Task: estimate the rVV10 result for monoclinic zinc tungsten selenide (ZnWSe₄) [C2/c].
Answer: formation energy -0.18 eV per atom

Q: What does r2SCAN+SOC give for orthorhombic cadmium platinum tin oxide (CdPtSn₂O₆) [Cmmm] (+1.5% [001] uniaxial strain, lateral dimensions fixed)?
A: The density of states within about 0.2 eV of the Fermi level is 0.070 states/eV per atom.

Q: What does HSE give for tetragonal calcium platinum nickel silicide (CaPtNiSi₂) [I-4m2]?
A: The density of states within about 0.2 eV of the Fermi level is 0.412 states/eV per atom.

Task: estimate the HSE12s result for tetragonal niobium nickel silicide (NbNiSi₂) [P4/nmm] (remark: doubtful).
Answer: lowest optical phonon at the zone centre (negative if imaginary) 162.5 cm⁻¹

Q: What does HSE06+D3(BJ) give for TiTe2 [R-3m]?
A: The lowest optical phonon at the zone centre (negative if imaginary) is 104.2 cm⁻¹.

Task: estimate the r2SCAN-L result for KBrF2 [R-3m].
Answer: formation energy -1.86 eV per atom

Q: What does r2SCAN+D3(BJ) give for monoclinic hafnium tin sulfide (Hf₂SnS₆) [C2/m]?
A: The electron effective mass is 0.60 electron masses.

Task: estimate the r²SCAN result for trigonal Sn₄Ge₇Si [P3m1] ((0001) plane strained biaxially by -1%).
Answer: lowest optical phonon at the zone centre (negative if imaginary) 28.45 cm⁻¹

Q: What does MACE-MPA-0 (machine-learned potential) give for TiNi4 [I4/m] (remark: without LO-TO splitting)?
A: The highest zone-center phonon is 210 cm⁻¹.

Q: What does AM05 give for Ta2O5 [C2/m] (-1% biaxial strain in the (100) plane)?
A: The theoretical smallest direct gap is 3.262 eV.
Experimentally, unstrained Ta2O5 (Amm2) has a band gap of 4.0 eV (powder, diffuse reflectance).

Q: What does DFT-LDA give for MnAu2Ga [Fm-3m] (+2.4% uniaxial strain along [110])?
A: The magnetic moment is 0.97 μB per atom.

Q: What does HSE give for A15 Nb₃Pt?
A: The formation energy is -0.50 eV per atom.

Task: estimate the GGA-PBEsol result for CdHgS2 [P3m1] (+2.4% biaxial strain in the (0001) plane).
Answer: energy relative to the unstrained cell 8.160 meV/atom and mean in-plane stress, positive in tension 2.244 GPa

Q: What does r²SCAN give for monoclinic copper silver gallium bromide (CuAgGa₂Br₈) [C2]?
A: The highest zone-centre vibration of the computed cell is 275.7 cm⁻¹ and the energy of mixing from CuGaBr4 and AgGaBr4 in the I-4 structure is 2.092 meV/atom.

Task: estimate the MS1 result for tetragonal Rb₂HfFBr₅ [I4mm].
Answer: theoretical band gap 3.62 eV

Task: estimate the HSEsol result for monoclinic ordered W₀.₅Mo₀.₅Si₀.₅Ge₁.₅ [Cm].
Answer: theoretical band gap 0.00 eV

Task: estimate the WC result for TiAuGa [F-43m] (on the lattice of HfAuGa).
Answer: lowest optical phonon at the zone centre (negative if imaginary) 149.9 cm⁻¹

Q: What does vdW-DF give for TaNi2Al3 [P4/mmm]?
A: The theoretical band gap is 0.00 eV.

Q: What does r²SCAN give for cubic magnesium scandium carbide (Mg₂Sc₆C) [Fm-3m]?
A: The formation energy is -0.27 eV per atom.

Q: What does r²SCAN give for triclinic hafnium niobium vanadium sulfide (Hf₂NbV₅S₁₂) [P1] (+3.6% biaxial strain in (001), no Poisson relaxation)?
A: The lowest optical phonon at the zone centre (negative if imaginary) is 64.26 cm⁻¹.

Q: What does GGA-PBEsol give for tetragonal Hf-Mo compound HfMo₅ [P4/mmm]?
A: The lowest optical phonon at the zone centre (negative if imaginary) is 84.40 cm⁻¹.

Task: estimate the PET-OMAD-S (machine-learned potential) result for orthorhombic ordered HgS₀.₆Se₀.₂Te₀.₂ [Imm2].
Answer: formation energy -0.16 eV per atom

Task: estimate the MACE-MPA-0+D3(BJ) (machine-learned potential) result for ScY3Ga2N6 [P3m1].
Answer: volume 15.2 Å³ per atom

Q: What does PET-OMat-S (machine-learned potential) give for wurtzite-derived Mg₂PN₃ (+2% biaxial strain in (100), no Poisson relaxation)?
A: The energy relative to the unstrained cell is 8.806 meV/atom and the mean in-plane stress, positive in tension is 6.203 GPa.

Q: What does r2SCAN+SOC give for K3AuC4N4 [R3c]?
A: The formation energy is -0.27 eV per atom.

Task: estimate the PET-OMAD-S (machine-learned potential) result for tetragonal calcium rhodium silicide (CaRhSi₃) [I4mm].
Answer: bulk modulus 103 GPa

Q: What does PET-OMat-S (machine-learned potential) give for cubic lithium scandium nickel silicide (LiScNiSi) [F-43m] (+2.4% biaxial strain in (001), no Poisson relaxation)?
A: The energy relative to the unstrained cell is 12.11 meV/atom and the mean in-plane stress, positive in tension is 5.731 GPa.

Q: What does AM05 give for cubic Li-Ti-Pd-Tl compound LiTiPdTl [F-43m]?
A: The electron effective mass is 1.75 electron masses.

Q: What does GGA-PBEsol give for tetragonal Ag-Sc-In compound AgSc₂In [P4/mmm]?
A: The formation energy is -0.40 eV per atom.

Q: What does r²SCAN give for trigonal Ba-La-Zn-In compound BaLaZn₃In [P3m1]?
A: The volume is 27.2 Å³ per atom.

Q: What does HSE give for LaSiAl3 [I4mm]?
A: The lowest optical phonon at the zone centre (negative if imaginary) is 120.3 cm⁻¹.

Task: estimate the HSE result for tetragonal Ta-Pb compound Ta₃Pb [P4/mmm].
Answer: lowest optical phonon at the zone centre (negative if imaginary) 111.5 cm⁻¹